With optB88-vdW, we obtain for theta-CuAl2 (space group I4/mcm) an average volume per atom of 15.0 Å^3/atom. When it is measured, the volume is 14.96 Å³/atom (diffraction).
With revPBE+D3, we obtain for gadolinium calcium oxyborate (Ca4GdO(BO3)3) (space group Cm) (remark: in its own antiferromagnetic order) a net magnetic moment μ of 0.00 μ_B/atom.
Calculations on lutetia (Lu2O3) (space group Ia-3) with optB88-vdW yield an average volume per atom of 14.1 Å^3/atom. When Lu2O3 (Ia-3) is measured, the volume is 14.04 Å³/atom (diffraction).
Calculations on spinel MnO4V2 with PBE0 yield a net magnetic moment μ of 0.43 μ_B/atom. When it is measured, the saturation moment per atom is 0.3 μB (spinel, 4.2 K).
Calculations on spinel Sn3N4 (space group Fd-3m) with optB86b-vdW yield an a of 9.091 angstrom. In the lab, Sn3N4 (Fd-3m) shows a = 9.037 Å (powder, neutron diffraction).
With PBEsol, we obtain for Ba4Ge3S9Cl2 (space group P63) an average volume per atom of 27.3 Å^3/atom. As measured, it has a volume of 27.96 Å³/atom (293 K, diffraction).
With PBE, we obtain for antifluorite dipotassium oxide an a of 6.479 angstrom. In the lab, it shows a = 6.449 Å (antifluorite).
Calculations on h-yttrium indium oxide with B3LYP yield a static dielectric constant ε0 of 13.1. When it is measured, the static permittivity is 10 (hexagonal, 298 K, impedance analysis).
Calculations on portlandite slaked lime with r²SCANh, Reuss's bound, as under hydrostatic pressure yield a bulk elastic modulus of 32 GPa. When it is measured, the bulk modulus is 33 GPa.
Calculations on rhombohedral chromium(III) bromide with optB88-vdW (remark: without LO-TO splitting) yield an ω_max(Γ) of 288 1/cm. Experiment gives CrBr3 (R-3) a highest zone-centre phonon of 278 cm⁻¹ (rhombohedral BiI3 type, single crystal, Raman spectroscopy).
With PBE, we obtain for H2Mg7O16Si4 (space group C2) an average volume per atom of 9.6 Å^3/atom. As measured, H2Mg7O16Si4 (Pmma) has a volume of 9.28 Å³/atom (diffraction).
With PBEsol, Reuss's bound at 300 K, on the crystal relaxed again in that, we obtain for natalyite (NaO6Si2V) a bulk elastic modulus of 109 GPa. When NaO6Si2V (C2/c) is measured, the bulk modulus is 114.7 GPa (single crystal, single-crystal XRD in diamond-anvil cell to 11 GPa).
Calculations on Li2TiGeO5 (space group P4/nmm) (on the r2SCAN structure) with r²SCAN with independent particles and HSE06's gap, where absorption reaches 1 per μm (remark: by direct transitions alone, 0.48 eV above the indirect gap) yield a computed optical bandgap of 6.03 eV.
With revPBE+D3, we obtain for Ca2Ta2O7 (space group C2) a computed bandgap energy of 3.43 eV.
Calculations on cubic silicon diarsenide with r²SCAN+D4 yield an average volume per atom of 18.2 Å^3/atom. As measured, SiAs2 (Pa-3) has a volume of 18.21 Å³/atom (diffraction).
Calculations on szomolnokite (FeSO4·H2O) (space group C2/c) with vdW-DF-cx, Reuss's bound, as under hydrostatic pressure yield a bulk elastic modulus of 47 GPa. Experimentally, it has a bulk modulus of 45.2 GPa (high-pressure XRD).